Calculated properties

- VPb2I6 [C2/m, no. 12], in the VSn2I6 lattice: LC-ωPBE calculated band gap 6.70 eV
- MoWPt10 [C2/m]: TPSS (remark: doubtful: it includes the strain energy of another functional's geometry) heat of formation -0.20 eV atom⁻¹
- AuCuZnAl [P4mm]: r²SCAN calculated density 10.26 g/cm³, avg. NN distance r_NN 2.614 Å, a 3.162 Å, c-axis length 5.712 Å, average of the 14 shortest interatomic distances from the Au site 2.860 Å
- Sc2AlN3 [C2/m, no. 12], in the Sc2GaN3 lattice: r²SCAN avg. NN distance r_NN 2.137 Å, average of the 6 shortest interatomic distances from the Al site 2.153 Å
- TiIrAl5 [P4/mmm]: HSE06 stiffness matrix element C33 237.4 GPa, stiffness matrix element C44 68.13 GPa, isotropic Poisson ratio (VRH) 0.265, longitudinal sound velocity v_l (polycrystalline) 6.370 km/s, v_t (polycrystal) 3.602 km/s, elastic-constant Debye temperature T_D 472.1 K
- monoclinic AlNbO4 [C2/m]: PBEsol heat of formation -2.95 eV atom⁻¹
- Pt3Au2Cu [P-3m1, no. 164], -1.5% [1-100] uniaxial strain: r²SCAN a 2.760 Å, c-axis length 13.84 Å, calculated density 18.77 g/cm³, avg. NN distance r_NN 2.688 Å, shortest bond length from Cu to its first coordination sphere 2.615 Å, maximum distance from Cu to its first-shell neighbors 2.804 Å
- AgZn2InO4 [I-42m], -3% uniaxial strain along [110]: r²SCAN frequency of the lowest Γ-point optical mode (negative values denote imaginary frequencies) 46.75 cm^-1
- InGa2AlAs4 [C2/m]: r²SCAN+SOC density of states within about 0.2 eV of the Fermi energy 0.350 states/eV per atom
- AlB2N3 [P63mc], -1.5% biaxial strain in the (0001) plane, other dimensions held: HSE06 calculated min. direct gap 6.481 eV
- GaAl2B2N5 [R3m], -2.25% biaxial strain in the (0001) plane: PET-OMat-S (machine-learned potential) strain-induced change in total energy 15.31 meV per atom, avg. in-plane stress (+ = tension) -12.51 GPa
- In2Sc3P5 [C2/m, no. 12]: SOGGA calculated band gap 0.00 eV
- Pb4SnSe2Te3 [R3m, no. 160], biaxial ε_∥ = -1.5%, (0001) plane: MACE-MPA-0 (machine-learned potential) (remark: without LO-TO splitting) highest phonon wavenumber at q = 0 (without LO–TO splitting) 154 cm^-1
- Mg2Cd3S4Se [Imm2, no. 44]: WC hole eff. mass (directional harmonic avg.) 0.445 m₀
- Y3Tl3S3TeSe2 [Cm]: r²SCAN hole eff. mass (directional harmonic avg.) 0.348 m₀, highest zone-center phonon frequency of the computed cell 242.0 cm^-1
- NaAgZnSiTe4 [I-4]: r²SCAN+D4 (remark: doubtful: it includes the strain energy of another functional's geometry) heat of formation -0.41 eV atom⁻¹
- TaPt2S5Te [Cm]: r²SCAN+D3(BJ)-ATM cell volume per atom 21.0 Å³/atom
- Mg5S2Te3 [I-4m2, no. 119], under +1.8% shear between [110] and [001]: PET-OMAD-S (machine-learned potential) strain-induced change in total energy 0.478 meV per atom, shear stress τ 0.304 GPa
- OsSi2 [P4/mmm]: HSE06 (remark: doubtful) average electron speed at the Fermi level 4.887 10⁵ m/s
- SrCaTi2O6 [Pmc21, no. 26]: PBEsol heat of formation -3.24 eV atom⁻¹
- KRbRuSe2Cl4 [I-4m2, no. 119]: r²SCAN (remark: without LO-TO splitting) highest phonon wavenumber at q = 0 (without LO–TO splitting) 343 cm^-1
- CuCrO2 [Cmcm, no. 63], -1.5% [100] uniaxial strain: HSE06 largest atomic spin magnetic moment 2.837 μ_B; vs experimental value: unstrained CuCrO2 (R-3m): ordered moment = 2.8 μB (single crystal, for Cr, 5 K, neutron diffraction)
- HfMoSi [Ima2, no. 46]: r²SCAN density of states within about 0.2 eV of the Fermi energy 0.525 states/eV per atom, orientationally averaged unscreened plasma frequency 2.353 eV, directionally averaged resistivity–mean free path product 28.51 10⁻¹⁶ Ω m²
- LiRh [P-6m2]: r²SCAN (remark: without LO-TO splitting) highest phonon wavenumber at q = 0 (without LO–TO splitting) 423 cm^-1
- NiB [Cmcm, no. 63]: r²SCAN maximum distance from Ni to its first-shell neighbors 2.158 Å
- CaZnGeS4 [I-4, no. 82]: mBEEF calculated band gap 2.75 eV
- Fe3Si [Fm-3m, no. 225], -1.2% [110] uniaxial strain: MACE-MPA-0 (machine-learned potential) (remark: without LO-TO splitting) highest phonon wavenumber at q = 0 (without LO–TO splitting) 303 cm^-1
- wurtzite BP [P63mc, no. 186], biaxial ε_∥ = +2.25%, (11-20) plane: WC frequency of the lowest Γ-point optical mode (negative values denote imaginary frequencies) 210.3 cm^-1
- VB [Pnma, no. 62]: r²SCAN frequency of the lowest Γ-point optical mode (negative values denote imaginary frequencies) 272.5 cm^-1
- HgPb3Se3Te [R3m, no. 160], at a pressure of 2 GPa: r²SCAN cell volume per atom 27.5 Å³/atom
- Mg4InGaSb2N8 [Pm, no. 6]: DD-RSH-CAM calculated band gap 2.92 eV
- Cs2SeI4 [I4/mmm, no. 139], biaxial ε_∥ = +3%, (001) plane: r²SCAN+D4 (remark: without LO-TO splitting) highest phonon wavenumber at q = 0 (without LO–TO splitting) 135 cm^-1